magnesite (magnesium carbonate) (space group R3̄c), -3% [11̄00] uniaxial strain; r2SCAN; mean lateral strain ε_lat 0.865 %
zinc monosulfide (space group P6₃mc), at p = 10 GPa; r²SCAN0; calculated VBM–CBM gap 4.9 eV; vs measured: ZnS (zincblende, F-43m) at ambient pressure: band gap = 3.66 eV (300 K, direct)
ordered Ba₀.₇₅Ca₀.₂₅Te (space group Cmmm); r2SCAN; distance from calcium to the furthest atom in its first coordination sphere 3.342 Å
VNbC₂ (space group R3̄m); HSE06 (remark: doubtful: it includes the strain energy of another functional's geometry); formation energy -0.6 eV per atom
RuCu₈ (space group I4/mmm); HSE06; V/N 12 A^3/atom
sulfurous anhydride (space group Aea2); rVV10; formation energy -1.2 eV per atom
Nb₂RuNi (space group P4/mmm); r2SCAN; lowest q = 0 optical phonon frequency ν_opt (minus sign if imaginary) 125.2 cm-1
lithium gallium disulfide (space group P4̄m2); PET-MAD-S 1.6+D3(BJ) (machine-learned potential); V/N 19 A^3/atom; vs measured: LiGaS2 (Pna21): volume = 20.01 Å³/atom (diffraction)
CaPdAl₆ (space group P4/mmm); HSE06; V/N 19 A^3/atom
CaZr₂Pt₂ (space group I4/mmm); HISS; lowest q = 0 optical phonon frequency ν_opt (minus sign if imaginary) 109.3 cm-1
Ge₂Te₅ (space group C2/m); r2SCAN; V/N 33 A^3/atom
PdPtAuCu₂ (space group Cm); EAM (force field); lowest q = 0 optical phonon frequency ν_opt (minus sign if imaginary) 93.79 cm-1
MgZn2SeTe2 (space group P3m1), +3.6% uniaxial strain along [0001]; SCAN0; calculated VBM–CBM gap 2.2 eV
ScNiAl₂ (space group Cmcm); HSE06; formation energy -0.7 eV per atom
CdInAsS (space group R3m), +0.75% [0001] uniaxial strain; HSE06; V/N 27 A^3/atom
NbRuRhAl (space group P4mm); r2SCAN; calculated VBM–CBM gap 0.0 eV